GGA-PBEsol gives RbLiCoSe2 (I-4m2, No. 119) (remark: not the ground state) a net spin moment of 0.54 μB per atom.

SevenNet-0 (machine-learned potential) predicts that TiAlSe3 (Pnma) has a formation enthalpy of -0.85 eV/atom.

HSE predicts that ZrRuCoGa (F-43m, No. 216) (remark: doubtful) has a calculated Eg^dir of 0.373 eV.

HSE06+D3 gives HfZrPdS6 (P1) (-2% biaxial strain in the (010) plane) an atomic volume of 20.8 Å^3/atom.

MACE-MPA-0 (machine-learned potential) gives Sc8Te3Se9 (C2, No. 5) (+3% equibiaxial strain in (010)) an atomic volume of 27.1 Å^3/atom.

rev-vdW-DF2 predicts that SnS (P2_1/m, No. 11) (+2% equibiaxial strain in (001)) has an average electron effective mass of 0.22 m_e. In experiments on unstrained SnS (orthorhombic, Pnma), the electron mass is 0.45 m_e (density-of-states).

DFT-LDA gives Ga3Al2N4Sb (Cm, No. 8) an average DOS within approximately ±0.2 eV of the Fermi level of 0.157 states/eV per atom.

HSE gives LaFeSi (P4/nmm, No. 129) (+3% equibiaxial strain in (100)) an atomic volume of 21.4 Å^3/atom.

HSE gives Cr3GaC2 (P6_3/mmc, No. 194) (uniaxial strain ε = -0.5% along [11-20]) a calculated energy gap of 0.00 eV.

DFT-LDA predicts that Mn2FeAl3 (P4/mmm, No. 123) has an average DOS within approximately ±0.4 eV of the Fermi level of 0.940 states/eV per atom, a maximum site-projected spin moment of 1.928 μB, an E_MCA (positive: easy axis, negative: easy plane) of 0.093 meV atom⁻¹, a uniaxial magnetocrystalline anisotropy constant Ku (positive for easy axis) of 1.219 MJ/m³ and an atomic orbital magnetic moment (most magnetic element) of 0.065 μB.

HSE gives Yb2CN2O2 (P-3m1) (remark: 4f levels left out) a calculated Eg^dir of 5.330 eV.

PET-OMAD-S (machine-learned potential) predicts that YIn2Hf3C5N (P1) has an atomic volume of 13.2 Å^3/atom.

MS-PBEl predicts that Ni6CoSi7 (P4/mmm, No. 123) has an average DOS within approximately ±0.4 eV of the Fermi level of 0.350 states/eV per atom.

r²SCAN predicts that Sn3Mg2Se2Te3 (Immm, No. 71) (+0.75% equibiaxial strain in (001)) has a calculated Eg^dir of 0.627 eV.

rVV10 gives C2H6Cd (P2_1/c, No. 14) (at 6 GPa) a lowest zone-center optical phonon frequency (negative if imaginary) of 38.96 cm⁻¹.

HSE predicts that TaCu (Pm-3m, No. 221) has an average DOS within approximately ±0.2 eV of the Fermi level of 0.226 states/eV per atom and an avg. Fermi velocity vF of 4.617 10⁵ m/s.

r²SCAN gives Mn5Si3 (P6_3/mcm, No. 193) (+1% equibiaxial strain in (0001)) an εzz (z normal to the (0001) plane) of -0.563 %.

GGA-PBEsol predicts that inverse Heusler Mn2CoGe (uniaxial [110] strain of +3.6%, laterally clamped) (remark: doubtful) has an average DOS within approximately ±0.2 eV of the Fermi level of 0.840 states/eV per atom, an avg. Fermi velocity vF of 1.232 10⁵ m/s, a spin polarization ratio near the Fermi energy of 95.28 %, a maximum site-projected spin moment of 2.729 μB, a ΔE vs. the undeformed cell of 15.84 meV atom⁻¹ and a uniaxial tensile stress (negative in compression) of 12.01 GPa.

DFT-LDA gives CaZrPb2O6 (F-43m, No. 216) (remark: doubtful: it includes the strain energy of another functional's geometry) a formation enthalpy of -2.25 eV/atom.

SevenNet-l3i5+D3(BJ) (machine-learned potential) predicts that C4H9Cl2F3O3PTeSb (P2_1/c, No. 14) has a lowest zone-center optical phonon frequency (negative if imaginary) of 18.50 cm⁻¹.

BEEF-vdW predicts that Cu2TiSeTe2 (Cmc2_1, No. 36) (uniaxial strain ε = -1.5% along [010]) (remark: doubtful: the cells may be in different spin or electronic states, so their differences needn't come from the stated change) has a ΔE vs. the undeformed cell of 2.262 meV atom⁻¹ and a uniaxial tensile stress (negative in compression) of -0.550 GPa.

r²SCAN predicts that Sn3Ge2Si3 (P3m1, No. 156) has a unit-cell parameter a of 4.145 Å, a c-axis lattice parameter of 13.94 Å, a ρ of 4.687 g/cc and an average distance from each atom to its closest neighbor of 2.512 Å.

PET-MAD-S 1.6+D3(BJ) (machine-learned potential) predicts that FrK2AgAu2As2 (C2/m, No. 12) has a lowest zone-center optical phonon frequency (negative if imaginary) of 41.47 cm⁻¹.

r²SCAN+D3(BJ) predicts that S (P2_1/c, No. 14) (at 8 GPa) has an atomic volume of 18.6 Å^3/atom. Experimentally, S (P21/c) at ambient pressure has a volume of 24.41 Å³/atom (diffraction).